Na5Cl3Br2(100) slab (space group #12), t_film = 9.1 Å
functional: PBE
valence band maximum below the vacuum level: 6.4 eV

Ag2HgSiTe4(100) slab (space group #121), t_film = 6.3 Å
functional: HSEsol
valence band maximum below the vacuum level: 5.7 eV

zincblende BP(110) slab (space group #216), t_film = 11.3 Å
functional: r²SCAN+rVV10
valence band maximum below the vacuum level: 5.8 eV

WTe2 (space group #160), 2D sheet, N = 3 layers
functional: LDA
remark: doubtful
valence band maximum below the vacuum level: 4.8 eV

2H-SnS2, 2D sheet, N = 3 layers
functional: PBEsol+D3
valence band maximum below the vacuum level: 6.5 eV
measured: SnS2 (P-3m1): ionisation energy = 6.54 eV

NaZnSb (space group P4/nmm), (100) surface, 6.6 Å film
functional: RPBE
valence band maximum below the vacuum level: 3.2 eV

Na3VO4(100) slab (space group #121), t_film = 7.5 Å
functional: r²SCAN
valence band maximum below the vacuum level: 5.8 eV

ZrO2 (space group P42/nmc), (101) surface, 11.8 Å film
functional: PBEsol
valence band maximum below the vacuum level: 6.8 eV

In3P2As (space group I-4m2), (100) surface, 8.5 Å film
functional: PBE
valence band maximum below the vacuum level: 5.1 eV

Sn4Se5S3 (space group Cm), sheet, 1 layer
functional: PBE+D3
remark: doubtful
valence band maximum below the vacuum level: 6.2 eV

ZrSe2, 2D sheet
functional: PW91
valence band maximum below the vacuum level: 5.6 eV

InGaS2 (space group #186), 2D sheet, N = 2 layers
functional: PBE+D3(BJ)
remark: doubtful
valence band maximum below the vacuum level: 6.3 eV

BiIr2NbS8, sheet
functional: PBE0
remark: doubtful
valence band maximum below the vacuum level: 6.7 eV

Ga2TeSe, sheet
functional: r²SCAN+D3(BJ)
remark: doubtful
valence band maximum below the vacuum level: 5.4 eV

Al2InGa2P3As2 (space group Cm), (010) surface, 4.0 Å film
functional: PBE
valence band maximum below the vacuum level: 5.6 eV

AlB2N3(100) slab (space group #119), t_film = 6.8 Å
functional: PW91
valence band maximum below the vacuum level: 5.4 eV

MgZn2O3(010) slab (space group #44), t_film = 19.6 Å
functional: HSE06@PBE
valence band maximum below the vacuum level: 7.6 eV

rutile TiO2(001) slab (space group #136), t_film = 7.4 Å
functional: HSE06
valence band maximum below the vacuum level: 6.6 eV
measured: ionisation energy = 7.36 eV (single crystal, (001) face, photoelectron spectroscopy)

In2SeS (space group R3m), sheet, 1 layer
functional: HSE06@PBE
remark: doubtful
valence band maximum below the vacuum level: 6.6 eV

WSTe (space group #160), 2D sheet, N = 2 layers
functional: r²SCAN+D3(BJ)-ATM
remark: doubtful
valence band maximum below the vacuum level: 5.8 eV

R-Nb2O5 (space group C2/m), (110) surface, 3.7 Å film
functional: PBEsol
valence band maximum below the vacuum level: 6.8 eV
measured: Nb2O5 (phase not stated): ionisation energy = 7.79 eV

Sc2TaNbO8(001) slab (space group #71), t_film = 10.3 Å
functional: PBEsol
valence band maximum below the vacuum level: 7.1 eV

In3GaP4(010) slab (space group #8), t_film = 10.2 Å
functional: r²SCAN
valence band maximum below the vacuum level: 5.5 eV

NaCaLaI6(11-20) slab (space group #149), t_film = 15.9 Å
functional: PBE
valence band maximum below the vacuum level: 6.4 eV